Na2MoO3(SeO3) (P213): calculated and measured properties

### Volume
| source | value | notes |
|---|---|---|
| r²SCAN | 14.5 Å³/atom | calculated |
| r2SCAN+U | 14.35 Å³/atom | calculated |
| measured | 14.69 Å³/atom | diffraction |